Simulation summary

Pb4S2SeTe (Pmm2), Sb substituting for Te, 1 in 4 | HSE06 hybrid DFT (remark: doubtful: it includes the strain energy of another functional's geometry) | ΔE_sub 1.48 eV
EuMg2Sb2 (P-3m1) | HSE06 hybrid DFT | electronic density of states near the Fermi level (within about 0.4 eV) 0.008 states/eV per atom | maximum atom-resolved spin moment 6.944 μB
Cu2Sn3 (P63/mmc), (0001)-oriented surface, film thickness 6.3 Å | DFT-LDA | workfunction 4.28 eV
shcherbinaite (divanadium pentoxide) | r2SCAN+D3(BJ) | theoretical largest gap near EF 2.118 eV | theoretical HOMO-LUMO gap 2.118 eV; vs expt.: optical gap = 2.3 eV (orthorhombic layered (Pmmn), single crystal, 300 K, transmission EELS)
HfTaCN (P3m1) | r2SCAN meta-GGA | a-axis length 3.109 Å | c-axis lattice parameter 5.438 Å
GaGeO3 (P-31m) | PBEsol+D3 (remark: doubtful: it includes the strain energy of another functional's geometry) | E_f -1.74 eV/atom
U2SiGeO8 (I-4) | MACE-MPA-0 (machine-learned potential) | incompressibility 187 GPa
Tl3SeF (P21/m), (010)-oriented surface, film thickness 6.3 Å | GGA-PBEsol | surface energy σ 0.23 J/m^2
TiNbMo4Ru2 (R-3m) | HISS | electronic density of states near the Fermi level (within about 0.2 eV) 0.706 states/eV per atom
VOF3 (P21/c), sheet, 1 layer | rVV10 | theoretical Eg (direct) 3.326 eV
Si5C7 (Pmm2), point defect P_Si (site 4 of 5), substituted fraction x = 1/20 | HSE06 hybrid DFT | electronic density of states near the Fermi level (within about 0.4 eV) 0.092 states/eV per atom
Fe2Co (Fmmm), (001)-oriented surface, film thickness 17.8 Å | GGA-PBEsol | total magnetic moment per atom 2.28 μ_B/atom
RuIr2NiAl4 (P4mm), (110) surface, 6.3 Å film | r2SCAN+rVV10 | theoretical energy band gap 0.00 eV
CaZn (P63/mmc), Mg substituting for Ca, 6.25% Mg | GGA-PBEsol | electronic density of states near the Fermi level (within about 0.4 eV) 0.719 states/eV per atom
Sn4SeS3 (P1) | PET-OMAD-S (machine-learned potential) (remark: doubtful: it includes the strain energy of another functional's geometry) | mixing enthalpy with respect to Cmc21 SnS and Cmc21 SnSe 4.512 meV per atom
Sc6ZnSb2 (P-62m), neutral point defect V_Sb, 27-atom supercell, elemental reference states | PET-OMAD-S (machine-learned potential) | E_f 3.82 eV